| compound | space group | case | method | density of states within about 0.2 eV of the Fermi level [states/eV per atom] | spin polarisation near the Fermi level [%] | largest spin moment on one atom [μB] | energy relative to the unstrained cell [meV/atom] | uniaxial stress, positive in tension [GPa] | measured |
|---|---|---|---|---|---|---|---|---|---|
| orthorhombic VCrO4 | Cmmm | -3% uniaxial strain along [001], other dimensions held | DFT (PBE) | 0.363 | 89.48 | 2.264 | 13.54 | -14.42 | unstrained VCrO4 (Cmcm): ordered moment = 2.1 μB (powder, for Cr, 4.2 K, low-resolution neutron diffraction) |